We ran DFT (r2SCAN) on a Pt atom occupying a Co lattice site (next to 6 Sc and 3 Zn) in trigonal ZnCoSc (P31m, #157) (substituted fraction x = 1/9) and found that its electronic density of states near the Fermi level (within about 0.4 eV) is 0.726 states/eV per atom. When an In atom occupying a Sn lattice site in hexagonal SnNiNb (P6$_{3}$/mmc, #194) (substituted fraction x = 1/12) is calculated with PET-OMat-S (machine-learned potential), the substitution energy is 0.31 eV. When a neutral S vacancy (3-fold site) in Cs2CaCd2S4 (C2/m) (36-atom cell, from the pure elements) is calculated with DFT (r2SCAN), the ΔE$_{f}$ is 2.75 eV. We ran DFT (r2SCAN) on a neutral S antisite on the Se site in monoclinic Sn$_{3}$HfS$_{6}$Se$_{2}$ (C2/m, #12) (simulation box of 24 atoms) and found that its theoretical max. energy gap near E$_{F}$ is 0.778 eV and its theoretical electronic gap between occupied and empty levels is 0.778 eV. We ran hybrid DFT (HSE06) on monoclinic NiHf$_{2}$As (P2$_{1}$/m, #11) and found that its electronic density of states near the Fermi level (within about 0.4 eV) is 0.428 states/eV per atom. When rhombohedral ordered In$_{0.5}$GaAl$_{0.5}$O$_{3}$ (11$\bar{2}$0) (R$\bar{3}$, #148) (film 7.8 angstroms in thickness) is calculated with r2SCAN+D4, the E$_{vac}$ − E$_{VBM}$ is 7.55 eV. When SnSiO4 (Cc) is calculated with DFT (r2SCAN), the electron band mass is 0.53 m0. When monoclinic Sn$_{2}$SrCs$_{2}$Se$_{4}$ (C2/m, #12) is calculated with SG4, the E$_{form}$ is -1.06 eV per atom. We ran DFT-PBEsol on tetragonal SnLaMg$_{2}$Ge (100) (I4mm, #107) (film 6.6 angstroms in thickness) and found that its surface energy σ is 1.10 J/m2. We ran rVV10 on monoclinic HgSbTeI (010) (Cm, #8) (film 4.2 angstroms in thickness) (remark: doubtful: it includes the strain energy of another functional's geometry) and found that its surface energy σ is 0.32 J/m2. When alpha-quartz SiO2 (P3221) is calculated with PBEsol+D3(BJ) (remark: doubtful: it includes the strain energy of another functional's geometry), the E$_{form}$ is -2.78 eV per atom. In the lab, it shows a formation enthalpy of -910.6 kJ/mol (298.15 K, CODATA key value). When an As atom occupying a Bi lattice site in hexagonal Ti$_{4}$C$_{3}$Bi (P6$_{3}$/mmc, #194) (25% As-doped) is calculated with DFT-PBEsol, the electronic density of states near the Fermi level (within about 0.4 eV) is 0.438 states/eV per atom. When trigonal AlAg (P3m1, #156) is calculated with mBEEF, the electronic density of states near the Fermi level (within about 0.4 eV) is 0.278 states/eV per atom. We ran DFT (r2SCAN) on Se substituting for Zn in Zn3N2 (Ia-3) (1 in 24) (remark: doubtful: a label or description may not fit the structure that was computed) and found that its average bond length at the dopant site (4 nearest neighbors) is 2.287 angstrom. We ran DFT (r2SCAN) on Sn substituting for V (12-fold site) in LaVOSe2 (C2/m) (1 in 6) and found that its a-axis length is 11.97 angstrom, its b is 3.898 angstrom, its lattice parameter c is 8.456 angstrom, its average bond length at the dopant site (2 nearest neighbors) is 2.143 angstrom and its change in average atomic volume is 1.707 %. We ran PET-OMat-S (machine-learned potential) on the (110) surface of Rh3Cu4 (I4/mmm) (9.4 Å film) and found that its surface energy σ is 1.95 J/m2. When SrMg5In6 (Cmmm) is calculated with DFT-PBEsol, the V/N is 24.0 A^3/atom. When a neutral Pt antisite on the Y site in trigonal Pt$_{2}$YSrP$_{2}$ (P$\bar{3}$m1, #164) (vs. pure elements, 24 atoms/cell) is calculated with r2SCAN+SOC (remark: doubtful: it includes the strain energy of another functional's geometry), the ΔE$_{f}$ is 4.99 eV. When a neutral vacant Cu site in triclinic CuLaSrSe$_{3}$ (P$\bar{1}$, #2) (vs. pure elements, 36 atoms/cell) is calculated with MACE-MPA-0 (machine-learned potential), the ΔE$_{f}$ is 0.18 eV. When rhombohedral NiCo$_{2}$Ru (11$\bar{2}$0) (R3m, #160) (film 6.3 angstroms in thickness) is calculated with DFT-PBEsol, the electronic density of states near the Fermi level (within about 0.2 eV) is 1.352 states/eV per atom, the degree of spin polarisation around E$_{F}$ is -36.17 % and the maximum local spin moment is 1.871 Bohr magnetons. We ran DFT (r2SCAN) on rhombohedral IrCo$_{3}$Ti$_{2}$ (R$\bar{3}$m, #166) and found that its ρ is 10.01 g cm⁻³, its mean nearest-neighbour distance is 2.500 angstrom, its a-axis length is 4.690 angstrom, its lattice parameter c is 12.14 angstrom, its mean interatomic distance between cobalt and its 6 nearest neighbouring atoms is 2.375 angstrom and its mean interatomic distance between iridium and its 6 nearest neighbouring atoms is 2.434 angstrom. We ran DFT (r2SCAN) on a Fe atom occupying a Mo lattice site (site 1 of 2) in tetragonal Ir$_{2}$Mo$_{5}$Nb (P$\bar{4}$m2, #115) (substituted fraction x = 1/20) and found that its electronic density of states near the Fermi level (within about 0.4 eV) is 0.952 states/eV per atom, its degree of spin polarisation around E$_{F}$ is -3.07 %, its M$_{tot}$ per cell is 2.765 Bohr magnetons and its maximum local spin moment is 2.968 Bohr magnetons. We ran r2SCAN+rVV10 on 1T-HfTe2 (P-3m1) and found that its a-axis length is 3.973 angstrom and its lattice parameter c is 6.764 angstrom. Experiment gives it a = 3.951, c = 6.659 Å (CdI2 type). When Ni substituting for Zn in ZnTa2O6 (P42/mnm) (1 in 4) is calculated with TASK, the M$_{tot}$ per cell is 2.001 Bohr magnetons and the maximum local spin moment is 1.720 Bohr magnetons.